DFT results

When YAlO3 (R-3c) is calculated with DFT (PBE), the lowest zone-center optical phonon frequency (negative if imaginary) is 25.06 cm⁻¹, the orientationally averaged electronic relative permittivity εr,∞ is 4.238, the n_avg (long-wavelength limit, mean over directions) is 2.059 and the birefringence n∥ − n⊥ relative to the optic axis is -0.047. In experiments on YAlO3 (Pnma), the refractive index is 1.97 (mean index) and the size of the birefringence is 0.017 (single crystal, at 589 nm). In experiments on YAlO3 (orthorhombic distorted perovskite (Pbnm), Pnma), the electronic permittivity is 3.625 (single crystal, along b, 300 K, spectroscopic ellipsometry). We ran DFT (PBEsol) on cubic O2 Si1 (P2_13) and found that its ε(0) is 4.0. As measured, O2 Si1 (amorphous, fused quartz) has a static permittivity of 3.9 (at 1 MHz). We ran r2SCAN meta-GGA on a sheet of BiSbSeTe2 and found that its E_vac − E_VBM is 5.25 eV. When trigonal C3 Ge2 Si4 Sn1 (P3m1) is calculated with rSCAN (remark: doubtful: it includes the strain energy of another functional's geometry), the heat of formation is 0.15 eV atom⁻¹.